DFT results

According to SevenNet-l3i5 (machine-learned potential), intermetallic Nb5Mo3 in P4/mmm (-2% biaxial strain in the (100) plane) has a volume per atom of 17.2 Å³/atom.

At the PBEsol+D3(BJ) level, magnesium mercury selenide (Mg3HgSe4) in P-43m (+1.6% biaxial strain in the (111) plane) shows a volume per atom of 27.1 Å³/atom.

At the r2SCAN meta-GGA level, intermetallic Nb6NiAu in Pm-3 shows a volume per atom of 17.0 Å³/atom.

According to r2SCAN meta-GGA, intermetallic Cd4Co in I4/m (+2.25% biaxial strain in the (001) plane) (remark: doubtful) has a volume per atom of 19.4 Å³/atom.

According to TM, A15 Nb3Au has a volume per atom of 17.5 Å³/atom. Experiment gives it a volume of 17.66 Å³/atom (diffraction).

According to PET-OMat-S (machine-learned potential), intermetallic Y6Co4NiPd in I4/mmm has a volume per atom of 19.4 Å³/atom.

At the GAM level, Mg2Cd4SeTe5 in P3m1 shows a volume per atom of 36.3 Å³/atom.

At the DFT (PBEsol) level, Pb3Sn2Se5 in R-3m shows a volume per atom of 27.5 Å³/atom.